| compound | space group | case | method | remark | result | experiment |
|---|---|---|---|---|---|---|
| NbCr2SeS5 | No. 8 | - | r2SCAN+rVV10 | - | average distance between Se and its 3 nearest neighbours 2.507 Å; average distance between S and its 3 nearest neighbours 2.407 Å | - |
| Hf2ZrSe6 | C2/m | - | PET-OMAD-S+D3(BJ) (machine-learned potential) | - | volume 22.5 Å3/atom | - |
| CaCu2P2 | P4/nmm | - | r²SCAN | - | DOS within ~0.2 eV of E_F 0.305 states/eV per atom | - |
| K2IrBr6 | Fm-3m | neutral Ir vacancy, 36-atom cell | HSE12s | - | DOS within ~0.4 eV of E_F 0.916 states/eV per atom | - |
| Sc2C(10-10) slab | No. 164 | 14.2 Å thick layer | HSE06 | - | work function φ 2.91 eV | - |
| Pt2B | No. 194 | palladium incorporated on the platinum sublattice (PdPt), substituted fraction x = 1/16 | r2SCAN+SOC | - | substitution energy -0.12 eV | - |
| cubic SrTiO3 | Pm-3m | - | HSE06 | - | calculated largest gap near E_F 3.241 eV; calculated occupied-unoccupied gap 3.241 eV | band gap 3.2 eV (powder, photoelectrochemical photocurrent spectrum) |
| SrOs2O6(10-11) slab | No. 162 | 3.4 Å thick layer | r2SCAN+D3(BJ) | - | electron affinity (EA) 4.29 eV | - |
| WMo3S2Se6 | No. 187 | tellurium incorporated on the sulfur sublattice (TeS), substituted fraction x = 1/6 | rev-vdW-DF2 | - | a-axis lattice constant 3.282 Å; cell parameter along the c axis 26.03 Å; avg. dopant–NN distance (3 neighbors) 2.721 Å; atomic volume change ΔΩ/Ω_0 1.929 % | - |
| LiYS2 | No. 141 | neutral lithium interstitial (Li_{i}), relative to the pure elements, supercell of 32 atoms | MS-B86bl | doubtful: it includes the strain energy of another functional's geometry | E_form 0.45 eV | - |
| La3FeAl2O9 | P-3m1 | neutral La vacancy (site 2 of 2), 45-atom cell | HSE06 | - | calculated occupied-unoccupied gap 2.395 eV; net spin magnetisation per cell 6 Bohr magnetons; highest spin moment of any atom 1.981 Bohr magnetons | - |
| Zr2Zn3 | No. 127 | neutral zinc vacancy (VZn) (4-fold site), 30-site supercell | GGA-PBEsol | - | DOS within ~0.4 eV of E_F 0.570 states/eV per atom | - |
| BaSn2Te3(110) slab | No. 26 | 8.2 Å thick layer | GGA-PBEsol | - | electron affinity (EA) 3.39 eV | - |
| Ta5Pt | Cmmm | - | rMS-RPBEl | - | DOS within ~0.2 eV of E_F 0.767 states/eV per atom | - |
| Hf4MoPd3(110) slab | No. 123 | 4.6 Å thick layer | r²SCAN | - | DOS within ~0.2 eV of E_F 0.992 states/eV per atom | - |
| Pb2CrReO6 | No. 225 | - | MACE-MPA-0 (machine-learned potential) | - | Hill-averaged shear modulus G_H 54.36 GPa; E_VRH 143.7 GPa; C11 197.5 GPa; C12 102.5 GPa; C44 59.48 GPa; maximum zone-centre phonon frequency ω_max of the modelled cell 649.8 cm⁻¹ | - |
| KMnSbI6 | No. 149 | neutral iodine vacancy (VI), 27-site supercell | GGA-PBEsol | - | maximum atomic displacement in the host lattice 1.008 Å | - |
| YFBr2 | - | ultrathin sheet | HSEsol | - | ionization potential (IP) 8.30 eV | - |
| Be3ZnSe4 | No. 215 | copper incorporated on the zinc sublattice (CuZn), substituted fraction x = 1/8 | HSE06 | doubtful: the k-mesh, or the interpolation on it, may be too coarse | calculated largest gap near E_F 2.794 eV | - |
| HfTi2Si2 | P4/mbm | - | HSE06 | doubtful: it includes the strain energy of another functional's geometry | formation energy -0.80 eV atom⁻¹ | - |
| Y6As2PS3 | No. 2 | - | GGA-PBEsol | - | DOS within ~0.4 eV of E_F 0.302 states/eV per atom | - |
| Nb14WPt | No. 65 | neutral niobium vacancy (VNb) (site 2 of 6), 32-site supercell | GGA-PBEsol | - | DOS within ~0.4 eV of E_F 0.988 states/eV per atom | - |
| Pb5SnTe6 | C2/m | - | GGA-PBEsol | - | formation energy -0.36 eV atom⁻¹ | - |
| Th7Te12 | P-6 | - | HSEsol | - | DOS within ~0.4 eV of E_F 0.259 states/eV per atom | - |